DFT results

We ran r2SCAN on the Nb-Ta-Al compound NbTaAl (Imma) and found that its volume is 17.6 Å3/atom.
When Cs2YbCl4 (I4/mmm) (+1.5% biaxial strain in the (001) plane) is calculated with r²SCAN50, the volume is 37.2 Å3/atom.
When Mg2PbZnSe4 (I-42m) is calculated with B1WC, the volume is 27.5 Å3/atom.
When Pb6SnTe7 (R-3m) is calculated with GFN1-xTB (tight binding), the volume is 29.4 Å3/atom.
We ran LDA on AsSeCl (C2/m) (at a pressure of 1 GPa) and found that its volume is 22.5 Å3/atom.
We ran rev-vdW-DF2 on the La-Ru compound LaRu (Pm-3m) and found that its volume is 22.1 Å3/atom.
We ran vdW-DF-cx on geikielite (magnesium titanate) and found that its volume is 10.4 Å3/atom. In experiments on it, the volume is 10.25 Å³/atom (diffraction).
When Cs₂CaCdBr₆ (cesium calcium cadmium bromide) (Fm-3m) is calculated with r2SCAN, the volume is 35.6 Å3/atom.
We ran rev-vdW-DF2 on CsKPdSi₂ (cesium potassium palladium silicide) (P-6m2) and found that its volume is 40.9 Å3/atom.
When chromium diphosphide (CrP₂) (P-6m2) is calculated with BEEF-vdW, the volume is 14.5 Å3/atom.
We ran MACE-MPA-0 (machine-learned potential) on the In-Pd compound InPd (P6₃/mmc) and found that its volume is 21.2 Å3/atom.
We ran SevenNet-0 (machine-learned potential) on CsClF6 (R-3m) and found that its volume is 19.9 Å3/atom.
When Ge2CdS2Te (P3m1) is calculated with r2SCAN, the volume is 23.3 Å3/atom.
When magnesium aluminate (MgAl₂O₄) (Imma) is calculated with r2SCAN, the volume is 9.3 Å3/atom. Experimentally, MgAl2O4 (Fd-3m) has a volume of 9.42 Å³/atom (diffraction).
We ran PBEsol on the Pt-Cu-Al compound Pt₂CuAl (Fm-3m) and found that its volume is 13.6 Å3/atom.
When KZrF₅ (potassium zirconium fluoride) (Immm) ((001)-plane biaxial strain: -1.5%) is calculated with SG4, the volume is 20.1 Å3/atom. In experiments on unstrained KZrF5 (P-1), the volume is 13.64 Å³/atom (293 K, diffraction).